Simulation summary

spinel MnIn2O4, +1.5% biaxial strain in the (001) plane
functional: GGA-PBE
total magnetic moment per atom: 0.00 μB/atom

ordered CdTe0.25S0.75 [P-43m, #215], +0.8% uniaxial strain along [111]
functional: GGA-PBEsol
a-axis length: 6.004 angstrom
density: 5.168 g/cc
average distance from each atom to its closest neighbor: 2.577 angstrom
minimum distance from S to its nearest neighbors: 2.551 angstrom
longest S bond length in the first coordination shell: 2.556 angstrom
average Poisson strain: -0.253 %

L12 Pt3Ni [Pm-3m, #221]
functional: GGA-PBEsol
cell volume per atom: 14.0 Å^3/atom

ordered BaZr0.5Ti0.5O3 [P4/mmm, #123], -2.4% biaxial strain in the (100) plane
functional: rigid-ion Morse (force field)
cell volume per atom: 13.3 Å^3/atom

Sb2SSeTe [R3m]
functional: PET-OMAD-S+D3(BJ) (machine-learned potential)
remark: without LO-TO splitting
highest-frequency Γ mode without LO–TO splitting: 236 cm^-1

ReSTe [R3m, #160]
functional: GGA-PBE
remark: doubtful: it includes the strain energy of another functional's geometry
E_form: -0.01 eV atom⁻¹

Al4PAs3 [Pc]
functional: PBE0
remark: doubtful: it includes the strain energy of another functional's geometry
relative energy E_rel (reference: I-42m ordering): 0.784 meV/atom

CaZnO2 [R-3m, #166]
functional: rigid-ion Morse (force field)
compression modulus: 141 GPa

Y3AlO6 [R3, #146]
functional: MACE-MPA-0 (machine-learned potential)
Voigt–Reuss–Hill shear modulus: 68.28 GPa
E_VRH: 177.9 GPa
stiffness matrix element C11: 277.1 GPa
stiffness matrix element C12: 136.6 GPa
stiffness matrix element C13: 92.49 GPa
stiffness matrix element C33: 194.4 GPa

hexagonal CdS
functional: revTPSS
cell volume per atom: 25.8 Å^3/atom
lab value: volume 25.12 Å³/atom (diffraction)

Bi2SSeTe [R3m, #160], R3m order with 100% unlike pairs
functional: HSE06
calculated Eg: 0.53 eV

InS [I4/mcm, #140], -2.25% uniaxial strain along [110], other dimensions held
functional: revPBE+D3
calculated Eg: 0.39 eV
lab value: unstrained InS (Pnnm): band gap 1.9 eV (single crystal, 300 K, optical measurements)

D022-TiGa3, -1% uniaxial strain along [110]
functional: GGA-PBE
near-Fermi-level density of states (DOS, window half-width ≈ 0.2 eV): 0.364 states/eV per atom
avg. Fermi velocity vF: 5.530 10⁵ m/s
strain energy: 1.386 meV/atom
uniaxial stress σ (positive in tension): -2.464 GPa

Mn2SO4 [P2/c, #13], on the lattice of Zn2SO4
functional: GGA-PBEsol
remark: doubtful
near-Fermi-level density of states (DOS, window half-width ≈ 0.4 eV): 0.152 states/eV per atom
spin polarization around the Fermi energy: -58.61 %

cinnabar-type CdTe [P3121], +3% biaxial strain in the (10-10) plane
functional: CHGNet 0.3.0 (machine-learned potential)
cell volume per atom: 32.8 Å^3/atom
lab value: unstrained CdTe (F-43m): volume 34.01 Å³/atom (diffraction)

NaFeF3 [Cmcm, #63], spins ferromagnetic
functional: PBE+U
largest local magnetic moment (spin contribution): 3.648 μ_B
lab value: NaFeF3 (Pnma): ordered moment 4.25 μB (for Fe, at 2 K, by neutron diffraction, on a powder)

Au9Ag2CuIn3 [P3m1, #156]
functional: MACE-MPA-0 (machine-learned potential)
E_form: -0.03 eV atom⁻¹

Nb2O5 [Cmmm, #65], -2.4% uniaxial strain along [100]
functional: revPBE
remark: doubtful: it includes the strain energy of another functional's geometry
strain energy: 10.56 meV/atom

CaMnO3 [Pnma, #62]
functional: CHGNet 0.3.0 (machine-learned potential)
remark: not the ground state
cell volume per atom: 10.9 Å^3/atom

Co2Pt3Al5 [Cmmm]
functional: r²SCAN
total magnetic moment per atom: 0.22 μB/atom

ordered In0.8Al0.2P [R3m, #160], +2.4% biaxial strain in the (10-10) plane, other dimensions held
functional: GGA-PBE
calculated direct band gap: 0.423 eV
lab value: In0.8Al0.2P (P63mc): band gap 1.8 eV (nanostructure, 300 K, broad cathodoluminescence peak assigned to the shell)

NbTi3O8 [C2/m], -3% biaxial strain in the (001) plane, other dimensions held
functional: GGA-PBEsol
remark: doubtful
near-Fermi-level density of states (DOS, window half-width ≈ 0.4 eV): 0.324 states/eV per atom

ScCu2InO4 [C2/m], +1.2% biaxial strain in the (100) plane
functional: SevenNet-0 (machine-learned potential)
strain energy: 2.304 meV/atom
mean biaxial stress (tension positive): 2.213 GPa

SnTiO4 [I4_1/amd, #141]
functional: GGA-PBEsol
remark: without LO-TO splitting
highest-frequency Γ mode without LO–TO splitting: 881 cm^-1